compound; space group; method; bulk modulus B0 [GPa]; expt.
L12 ScAl3; -; PET-OMAD, Reuss's bound at 300 K, on a structure that the potential relaxed and DFT didn't; 75; bulk modulus = 99 GPa (L1_2, 298 K)
wolframite-type MgWO4; P2/c, monoclinic; PBE+D3, under hydrostatic pressure; 141; bulk modulus = 144 GPa (single crystal, high-pressure single-crystal diffraction of Macavei and Schulz)
Be2SiO4; R-3; r2SCAN0; 200; bulk modulus = 201 GPa (high-pressure X-ray diffraction)
rock-salt TiC; Fm-3m, cubic; PBE0; 279; bulk modulus = 254 GPa
CdSiP2 chalcopyrite; -; PET-MAD, Reuss's bound at 300 K, on a structure that the potential relaxed and DFT didn't; 74; bulk modulus = 97 GPa (chalcopyrite)
zircon-type TmPO4; -; optB88-vdW; 158; bulk modulus = 144 GPa (zircon, 300 K, high-pressure XRD)
Mn2Al3Si3O11(OH)3; P21/m; DFT-HSE06; 139; -
Mn5Si3O12; Ia-3d, cubic; DFT-r2SCAN; 153; bulk modulus = 151.6 GPa (garnet, single crystal, K0' = 6.4, high-pressure X-ray diffraction)
gray As; R-3m; rVV10, Reuss's bound, as under hydrostatic pressure; 32; bulk modulus = 63.1 GPa (298 K)
C16 CuAl2; -; RPBE; 95; bulk modulus = 113.4 GPa (4.2 K, ultrasonic pulse-echo)
chalcopyrite AgGaS2; -; DFT-r2SCAN; 68; bulk modulus = 66.8 GPa
ThMn12-type TiBe12; -; RPBE; 121; bulk modulus = 123 GPa
bixbyite Lu2O3; -; DFT-PBE; 148; bulk modulus = 139.74 GPa (Mn2O3 type, polycrystal, 293 K, adiabatic, 96% dense, resonance)
AlB2-type TiB2; P6/mmm; vdW-DF2; 232; bulk modulus = 251 GPa (298 K, adiabatic)
blue gold (AuIn2); -; PBE0; 60; -
monoclinic CaSi2O5; -; PBE, Reuss's bound, as under hydrostatic pressure; 155; bulk modulus = 178.2 GPa (titanite structure, A2/a, isothermal, high-pressure phase, K' fixed at 4, high-pressure X-ray diffraction)